[DFT (PBE)] ZrSi5C6 in P3m1: density = 3.684 g/cm³, mean distance to the nearest neighbour = 1.922 Å, lattice constant a = 3.159 Å, lattice constant c = 15.84 Å, mean distance from the Zr site to its 4 nearest neighbours = 2.133 Å
[PBE+D3(BJ)] Sb6TeSe5 in P3m1: density = 6.316 g/cm³, mean distance to the nearest neighbour = 2.884 Å, lattice constant a = 4.122 Å, lattice constant c = 22.39 Å, mean distance from the Sb site to its first shell of neighbours = 2.950 Å
[PBE+D3(BJ)] 1T-platinum(IV) selenide: density = 9.871 g/cm³, mean distance to the nearest neighbour = 2.526 Å, lattice constant a = 3.772 Å, lattice constant c = 4.820 Å, mean distance from the Se site to its 3 nearest neighbours = 2.526 Å [experimental value: density 9.53 g/cm³, a = 3.728, c = 5.081 Å (1T)]
[DFT (r2SCAN)] Hf4Ni7Ge6 in Im-3m, +4.5% biaxial strain in the (001) plane: density = 10.30 g/cm³, mean distance to the nearest neighbour = 2.514 Å, shortest distance from Ni to its first shell of neighbours = 2.403 Å, longest distance from Ni to its first shell of neighbours = 2.587 Å, strain normal to the (001) plane = -4.382 %
[DFT (PBE)] lanthanum disilicide in P4332: density = 4.851 g/cm³, mean distance to the nearest neighbour = 2.640 Å, lattice constant a = 6.440 Å, mean distance from the La site to its 8 nearest neighbours = 3.231 Å [experimental value: LaSi2 (tetragonal, ThSi2 type, I41/amd): density 5 g/cm³]
[DFT (PBEsol)] CoKNaF4 in I4mm: density = 3.314 g/cm³, mean distance to the nearest neighbour = 2.118 Å, lattice constant a = 3.982 Å, lattice constant c = 12.45 Å, mean distance from the Co site to its 6 nearest neighbours = 2.004 Å
[DFT (PBEsol)] ZrWO4 in P4/mmm: density = 9.126 g/cm³, mean distance to the nearest neighbour = 2.134 Å, lattice constant a = 3.552 Å, lattice constant c = 4.891 Å, mean distance from the W site to its 8 nearest neighbours = 2.123 Å
[DFT (PBEsol)] rocksalt gallium monoarsenide in Fm-3m: density = 6.443 g/cm³, mean distance to the nearest neighbour = 2.651 Å, lattice constant a = 5.303 Å, mean distance from the Ga site to its 6 nearest neighbours = 2.651 Å [experimental value: GaAs (zincblende, F-43m): density 5.3 g/cm³ (300 K)]
[DFT (PBE)] rutile vanadium(IV) oxide in P42/mnm, at a pressure of 3 GPa: density = 4.662 g/cm³, mean distance to the nearest neighbour = 1.920 Å, shortest distance from V to another atom = 1.920 Å [experimental value: VO2 (C4 (rutile type), P42/mnm) at ambient pressure: density 4.65 g/cm³]
[DFT (PBE)] β-strontium carbodiimide in R-3m: density = 3.013 g/cm³, mean distance to the nearest neighbour = 1.592 Å, lattice constant a = 4.007 Å, lattice constant c = 15.18 Å, mean distance from the Sr site to its 6 nearest neighbours = 2.649 Å [experimental value: a = 3.973, c = 15.028 Å (293 K, diffraction)]
[DFT (PBE)] Cr2CsO6 in Fd-3m: density = 4.617 g/cm³, mean distance to the nearest neighbour = 1.979 Å, lattice constant a = 9.857 Å, mean distance from the Cr site to its 6 nearest neighbours = 1.837 Å
[DFT (PBEsol)] TlCu2S2 in I4/mmm: density = 7.183 g/cm³, mean distance to the nearest neighbour = 2.508 Å, lattice constant a = 3.700 Å, lattice constant c = 13.36 Å, mean distance from the S site to its 4 nearest neighbours = 2.320 Å [experimental value: a = 3.777, c = 13.379 Å]
[DFT (PBE)] CuAl5Ag in P-6m2: density = 4.542 g/cm³, mean distance to the nearest neighbour = 2.738 Å, lattice constant a = 2.886 Å, lattice constant c = 31.05 Å, mean distance from the Ag site to its 12 nearest neighbours = 2.866 Å
[DFT (PBE)] Ti3YN4 in Pm-3m: density = 5.493 g/cm³, mean distance to the nearest neighbour = 2.217 Å, lattice constant a = 4.435 Å, mean distance from the Y site to its 6 nearest neighbours = 2.217 Å
[DFT (r2SCAN)] zinc(II) fluoride in Fm-3m: density = 5.515 g/cm³, mean distance to the nearest neighbour = 2.162 Å, lattice constant a = 4.993 Å, shortest distance from Zn to another atom = 2.162 Å [experimental value: ZnF2 (rutile, P42/mnm): density 4.96 g/cm³ (X-ray)]
[DFT (PBEsol)] Zr2MgPbO6 in R3m: density = 5.893 g/cm³, mean distance to the nearest neighbour = 2.042 Å, lattice constant a = 5.802 Å, lattice constant c = 14.79 Å, mean distance from the Mg site to its 3 nearest neighbours = 2.000 Å
[DFT (r2SCAN)] LuLaMgO4 in I4mm: density = 7.602 g/cm³, mean distance to the nearest neighbour = 2.054 Å, lattice constant a = 3.815 Å, lattice constant c = 12.07 Å, mean distance from the Lu site to its first shell of neighbours = 2.205 Å
[DFT (PBE)] Al2Cu2SSe3 in C2: density = 4.361 g/cm³, mean distance to the nearest neighbour = 2.350 Å, lattice constant a = 12.31 Å, lattice constant b = 5.580 Å, lattice constant c = 5.577 Å, β of the conventional cell = 116.5 °
[DFT (PBEsol)] AgIn3Au2 in R3m: density = 10.49 g/cm³, mean distance to the nearest neighbour = 2.755 Å, lattice constant a = 4.556 Å, lattice constant c = 22.35 Å, mean distance from the Ag site to its 4 nearest neighbours = 2.817 Å
[rev-vdW-DF2] BAs in P63/mmc: density = 3.892 g/cm³, mean distance to the nearest neighbour = 1.956 Å, lattice constant a = 3.388 Å, lattice constant c = 7.358 Å, mean distance from the As site to its 3 nearest neighbours = 1.956 Å [experimental value: BAs (F-43m): density 5.22 g/cm³]
[DFT (PBEsol)] ZnMg5S5Se in P2: density = 2.620 g/cm³, mean distance to the nearest neighbour = 2.411 Å, lattice constant a = 5.651 Å, lattice constant b = 5.647 Å, lattice constant c = 8.920 Å, β of the conventional cell = 108.4 °
[DFT (PBE)] Ag7InO4 in C2/m: density = 6.694 g/cm³, mean distance to the nearest neighbour = 2.115 Å, lattice constant a = 7.222 Å, lattice constant b = 6.692 Å, lattice constant c = 9.715 Å, β of the conventional cell = 99.33 °
[DFT (PBE)] TaZrTi2Si4 in Pm: density = 6.358 g/cm³, mean distance to the nearest neighbour = 2.519 Å, lattice constant a = 5.100 Å, lattice constant b = 3.713 Å, lattice constant c = 6.624 Å, β of the conventional cell = 90.72 °
[DFT (r2SCAN)] geikielite (magnesium titanium trioxide) in R-3: density = 3.903 g/cm³, mean distance to the nearest neighbour = 1.906 Å, lattice constant a = 5.055 Å, lattice constant c = 13.86 Å, mean distance from the Mg site to its 6 nearest neighbours = 2.096 Å [experimental value: density 3.91 g/cm³ (hexagonal), a = 5.054, c = 13.905 Å (geikielite, powder, 298 K, after cooling from 890 C, X-ray diffraction)]